Calculated properties

Formula	Symmetry	Case	measured	Theory	Remark	Result
GaBAs2	P3m1	-	-	PET-OMAD-S (machine-learned potential)	-	E_form 0.04 eV/atom
CrTaO4	I41md	+2.4% biaxial strain in the (110) plane, other dimensions held	-	PBEsol	doubtful	m_e* 1.74 m_e
Ga2AlSbAs2	Cm	-	-	GW (G0W0@PBE)	-	theoretical electronic band gap 1.33 eV
cubic strontium hafnate	Pm-3m	at 3 GPa	SrHfO3 (cubic perovskite, Pm-3m) at ambient pressure: band gap = 6.1 eV	GW (G0W0@PBE)	-	theoretical electronic band gap 5.55 eV
TiCoSi	P-62m	-2% uniaxial strain along [1-100]	-	PET-OMat-S (machine-learned potential)	-	cell volume per atom 12.9 Å^3/atom
Al5Co2MnPtAu	Pm	-	-	PET-OMat-S (machine-learned potential)	without LO-TO splitting	top zone-centre optical mode 359 cm^-1
wurtzite InSb	P63mc	-	InSb (zincblende, F-43m): bulk modulus = 47 GPa	PBE	-	compression modulus 38 GPa
hexagonal hafnium diboride	-	-	Poisson's ratio = 0.12 (AlB2 type), Debye temperature = 550 K	PBEsol	-	elastic constant C33 476.6 GPa; elastic constant C44 279.5 GPa; Poisson's ratio (Hill) 0.134; longitudinal wave velocity of the polycrystalline aggregate 7.315 km/s; shear sound speed (polycrystalline) 4.755 km/s; Debye characteristic temperature from elastic data 727.2 K
rock-salt cupric oxide	-	at 8 GPa	CuO (monoclinic tenorite, C2/c) at ambient pressure: highest zone-centre phonon = 633.5 cm⁻¹ (powder, in situ Raman)	PBEsol	without LO-TO splitting	top zone-centre optical mode 411 cm^-1
Mg2ZnO3	P-3m1	+1.6% strain along [1-100], no Poisson relaxation	-	HSE06@PBE	-	theoretical electronic band gap 4.86 eV
Sn5Ge11	Pm	ε_biax = +1.6% in the (001) plane	-	PBEsol	-	cell volume per atom 27.1 Å^3/atom
NaSrP	P-62m	+1% biaxial strain parallel to (0001), zero out-of-plane strain	-	HSE06@PBE	-	theoretical electronic band gap 1.87 eV
K2Sn2Se5	C2/c	-	-	PBE	doubtful	directional harmonic mean hole mass ⟨1/m_h*⟩⁻¹ 0.819 m_e
CaCuOTe	Pmmm	-	-	SevenNet-l3i5 (machine-learned potential)	-	lowest ω_opt(Γ) (< 0 if imaginary) -147.3 cm^-1
Na2O6IBr	Cm	-	-	PBEsol	-	E_form -0.82 eV/atom
TiSeTe	P63mc	-	-	PBE+D3(BJ)	-	theoretical electronic band gap 0.00 eV
CdHgS2	P-4m2	-	-	LDA	-	calculated density 6.466 g/cc; mean nearest-neighbour distance 2.498 Å; a-axis length 4.096 Å; unit-cell edge length c 5.773 Å; avg. NN distance at the S site (4 neighbors) 2.505 Å
Fe3Co3Pt2	Pmmm	-	-	vdW-DF-cx	doubtful: it includes the strain energy of another functional's geometry	E_form -0.08 eV/atom
macedonite (lead titanate)	-	ε_biax = +0.8% in the (001) plane	-	HSEsol	-	theoretical direct band gap 3.247 eV
monoclinic zirconia	-	ε_biax = -1% in the (010) plane	-	PBE	-	m_e* 1.36 m_e
Mo4S4SeTe3	Pm	-0.5% biaxial strain in the (001) plane	-	r²SCAN+D3(BJ)	-	a-axis length 5.667 Å; b lattice parameter 3.298 Å; unit-cell edge length c 13.68 Å; calculated density 6.329 g/cc; mean nearest-neighbour distance 2.481 Å; shortest Se nearest-neighbour distance 2.536 Å
Cr4Sn2CN	P-3m1	-	-	WC	-	E_form -0.16 eV/atom
Cd5ZnS3Se3	P3m1	+1% biaxial strain parallel to (0001), zero out-of-plane strain	-	PBE+D4	-	theoretical electronic band gap 0.63 eV
Bi2InSbS6	-	two-dimensional (2D) nanosheet	-	PBEsol	doubtful	CBM depth below vacuum 4.88 eV